In1 Lu1 Sc1 Zn1 in I4/mmm, no. 139, biaxially strained by -3% in the (110) plane by DFT-HSE06 → electronic density of states near the Fermi level (within about 0.2 eV) 0.507 states/eV per atom, strain energy Es 9.434 meV/atom, mean biaxial stress (tension positive) -2.464 GPa
Mo2 N3 Ti2 in C2/m, no. 12 by MACE-MPA-0 (machine-learned potential) → formation energy per atom -1.02 eV/atom
Ga3Al2N3P2 in R3m by r2SCAN+SOC → volume per atom 14.4 Å³/atom
ordered Hg0.6Zn0.4Te in I-4m2, no. 119 by r2SCAN+D3(BJ) → volume per atom 32.0 Å³/atom
Ba1 Cu2 Ge1 Se4 in I222, no. 23, biaxially strained by +0.75% in the (001) plane by DFT-HSE06 → volume per atom 26.6 Å³/atom
α-VIr by DFT-r2SCAN → lattice parameter a 5.744 Å, lattice parameter b 6.728 Å, lattice constant c 2.810 Å, density 14.87 g/cm^3, average nearest-neighbor distance ⟨dNN⟩ 2.484 Å [measured: a = 5.791, b = 6.756, c = 2.796 Å (diffraction, on the paper's own axes)]
rock salt ScN, +3% uniaxial strain parallel to [111] by HSEsol → calculated minimum direct band gap 1.787 eV, strain energy Es 13.65 meV/atom, axial stress under uniaxial loading (tensile positive) 13.35 GPa [measured: unstrained ScN (rock-salt, Fm-3m): smallest direct gap = 2.1 eV]
As1 Sc2 in P4/nmm, no. 129 by PET-MAD-S 1.6 (machine-learned potential) → volume per atom 20.0 Å³/atom